DFT results

Q: What does optB88-vdW give for Ba4SeS2Te in Pmmm?
A: The lowest q = 0 optical phonon frequency ν_opt (minus sign if imaginary) is 45.05 1/cm.

Task: estimate the HSE06 result for Cu3Ge in Pm-3m.
Answer: E_f 0.0 eV/atom

Task: estimate the r²SCAN result for AlGa3P2Sb2 in P3m1 (uniaxial [11-20] strain of +1%).
Answer: strain averaged over the two transverse directions -0.218 %

Q: What does HSE06 give for Mn2MgP2 in P-3m1 (remark: doubtful)?
A: The bulk modulus B is 69 GPa.

Task: estimate the GGA-PBEsol result for Sc2SbAsO6 in R3m (under biaxial strain of +0.8% in the (10-10) plane) (remark: without LO-TO splitting).
Answer: highest optical phonon frequency at Γ 739 1/cm

Q: What does r²SCAN give for HfMnH6 in R-3m?
A: The average volume per atom is 7 Å3/atom.

Task: estimate the RPA@r²SCAN result for Ta2TiZrSi2 in P4mm.
Answer: E_f -0.6 eV/atom

Q: What does WC give for VCu3S3Se in R3m?
A: The computed minimum direct band gap is 1.314 eV.

Q: What does PBEsol+D3(BJ)+SOC give for Al3In3P2As4 in P3m1 (remark: doubtful: it includes the strain energy of another functional's geometry)?
A: The E_f is -0.2 eV/atom.

Q: What does r²SCAN give for Ta2W3N5 in P-6m2 (remark: doubtful)?
A: The phonon-limited in-plane resistivity ρab at 300 K is 57.34 μΩ cm, the 300 K lattice-scattering resistivity along c is 66.87 μΩ cm, the electron-phonon coupling constant λ is 1.748 and the electron mean free path λ (300 K) is 1.950 nm.

Q: What does r²SCAN+D3(BJ) give for BiPO4 in Cmcm?
A: The average volume per atom is 13 Å3/atom.
Experiment gives BiPO4 (P21/m) a volume of 13.44 Å³/atom (diffraction).

Task: estimate the HLE17 result for Y3Sc2AlN6 in P4/mmm.
Answer: hole effective mass mh* harmonically averaged over directions 0.414 mₑ

Task: estimate the r²SCAN+D3(BJ) result for HgB2C8P8 in P-3m1.
Answer: computed minimum direct band gap 0.834 eV

Task: estimate the r²SCAN result for GaZn2Sc3 in P4/mmm.
Answer: ρ(300 K) 32 μΩ cm

Task: estimate the HSE06 result for InGa2AlP4 in Amm2.
Answer: computed E_gap 1.9 eV

Q: What does r²SCAN give for AuAg2Pd6Mg3 in C2/m ((001)-plane biaxial strain: +1.6%, cell clamped out of plane)?
A: The computed E_gap is 0.0 eV.

Task: estimate the r²SCAN+D3(BJ)-ATM result for In2CuLiTe4 in I-42m.
Answer: computed minimum direct band gap 0.718 eV

Task: estimate the LDA result for CdPbSnSe2Te in Imm2.
Answer: electronic DOS in a window of about ±0.4 eV centered on the Fermi energy 0.137 states/eV per atom

Q: What does HSE06 give for In2SnTeO8 in Cmmm?
A: The average volume per atom is 12 Å3/atom.

Q: What does AM05 give for CoGa in P213 (remark: doubtful)?
A: The average volume per atom is 12 Å3/atom.
Measurements on CoGa (Pm-3m) find a volume of 11.92 Å³/atom (diffraction).

Task: estimate the GGA-PBEsol result for Mn5Si in Cmmm (at a pressure of 8 GPa).
Answer: lattice constant a 3.849 Å, b 8.322 Å, lattice parameter c 3.855 Å, calculated density 8.144 g cm⁻³, ⟨dNN⟩ 2.368 Å and shortest bond length from Mn to its first coordination sphere 2.362 Å

Q: What does GGA-PBEsol give for SiSe2 in Ibam (at a pressure of 8 GPa)?
A: The computed minimum direct band gap is 1.566 eV.

Task: estimate the GGA-PBEsol result for Al3Co4Ge in P4/mmm (under biaxial strain of -1% in the (001) plane).
Answer: lowest q = 0 optical phonon frequency ν_opt (minus sign if imaginary) 108.6 1/cm

Task: estimate the PBEsol+D3(BJ) result for CdSrRb2Cl6 in Fm-3m.
Answer: lowest q = 0 optical phonon frequency ν_opt (minus sign if imaginary) -64.29 1/cm, mean electronic dielectric constant ε∞ 2.873, long-wavelength refractive index n∞ averaged over polarisation directions 1.695 and birefringence Δn (ne − no) 0.000